First-principles data

Within PET-MAD-S 1.6 (machine-learned potential), BaSr3Si8 in P-3m1, no. 164 is found to have a Debye temperature (elastic) of 340.9 K. The (11-20) face of Ga3AlN2P2 in R3m, no. 160 (film 3.5 angstroms in thickness) was studied in GGA-PBEsol, where its ionization energy equals 5.80 eV. Within optB88-vdW, Te at the I position (Te_I) in Na2TcI6 in R-3, no. 148 (1 in every 24 substituted) is found to have a DOS within ~0.4 eV of EF of 0.753 states/eV per atom. Mn at the Ti position (Mn_Ti) in TiZnIn2 in P4/mmm, no. 123 (x_Mn = 12.5%) was studied in GGA-PBEsol (remark: doubtful), where its total spin magnetic moment of the cell equals 3.8 μB. Within rVV10, a sheet of Hf3Pt2Se10 in C2/m (2 layers) is found to have a hole effective mass mh* harmonically averaged over directions of 0.415 m₀. Within DSH, a neutral Br self-interstitial (Br_i) in Cs2NaAsBr6 in Fm-3m, no. 225 (30-atom supercell) (remark: doubtful) is found to have a calculated width of the largest electronic gap close to EF of 2.958 eV. A neutral La monovacancy (V_La) in La2Pt3InSi4 in P-4m2, no. 115 (30-atom supercell) was studied in SOGGA, where its DOS within ~0.4 eV of EF equals 0.357 states/eV per atom. A sheet of ZrSe2I2 in C2/m (3 layers) was studied in rVV10, where its cleavage energy Ecl equals 0.29 J m-2. Within r²SCAN+D4+SOC, a nanosheet of AlAsSiS in P3m1, no. 156 (1-layer slab) is found to have a cleavage energy Ecl of 0.22 J m-2. Within SOGGA, Mo2Co3Si4 in Imm2, no. 44 is found to have a calculated VBM–CBM gap of 0.00 eV. A sheet of GeS in P3m1 (3 layers) was studied in rVV10 (remark: doubtful), where its E_vac − E_CBM equals 5.89 eV. In experiments on GeS (Pnma), the electron affinity is 4.11 eV (photoemission ionisation energy minus band gap). Within r²SCAN, a neutral S vacancy (site 1 of 2) in a sheet of Sn2S3Te (36-atom cell) is found to have a calculated width of the largest electronic gap close to EF of 0.334 eV and a calculated HOMO-LUMO gap of 0.334 eV. Zn6Se5Te in P31m, no. 157 was studied in OFR2, where its electron effective mass m* equals 0.11 m₀. A neutral H monovacancy (V_H) in LiAcSbH in P3m1, no. 156 (32-atom supercell) was studied in r²SCAN, where its average outward movement of the atoms coordinating the defect site equals 0.340 Å and its maximum host-atom displacement equals 0.340 Å. Within HSE12s, In at the Mg position (In_Mg) in MgTiZn in P4/nmm, no. 129 (1 in every 8 substituted) is found to have a DOS within ~0.4 eV of EF of 0.538 states/eV per atom. Ag2SeO3 in P2_1/c, no. 14 was studied in HSE, where its calculated width of the largest electronic gap close to EF equals 3.431 eV and its calculated HOMO-LUMO gap equals 3.431 eV. When it is measured, the band gap is 3.72 eV (powder, diffuse reflectance). Ba2GaSe in Cmcm, no. 63 was studied in SG4, where its calculated VBM–CBM gap equals 0.00 eV. Within r²SCAN+SOC, Hf at the Ti position (Hf_Ti) in D019 Ti3In (1 in every 18 substituted) is found to have a DOS within ~0.4 eV of EF of 1.110 states/eV per atom. Within mBEEF, a neutral Zr monovacancy (V_Zr) in ScZrP2 in R-3m, no. 166 (52-atom supercell) is found to have a DOS within ~0.4 eV of EF of 0.286 states/eV per atom. The (10-11) face of YLuO3 in R-3, no. 148 (film 9.3 angstroms in thickness) was studied in HSE, where its surface energy γ equals 1.76 J m-2. The (100) face of NiSi in Pmmn, no. 59 (film 8.8 angstroms in thickness) was studied in r²SCAN, where its DOS within ~0.2 eV of EF equals 0.375 states/eV per atom. S at the O position (S_O) (5-fold site) in Ti4O5 in I4/m, no. 87 (1 in every 20 substituted) was studied in r²SCAN+D3(BJ), where its DOS within ~0.4 eV of EF equals 0.454 states/eV per atom. The (10-10) face of La3IrNi2Zn3 in P-62m, no. 189 (film 6.2 angstroms in thickness) was studied in vdW-DF-cx (remark: doubtful: it includes the strain energy of another functional's geometry), where its surface energy γ equals 1.64 J m-2. Hg substituting for Al in Sr3Al2Ge4 in C2/m (1 in 6) was studied in WC, where its calculated HOMO-LUMO gap equals 0.000 eV.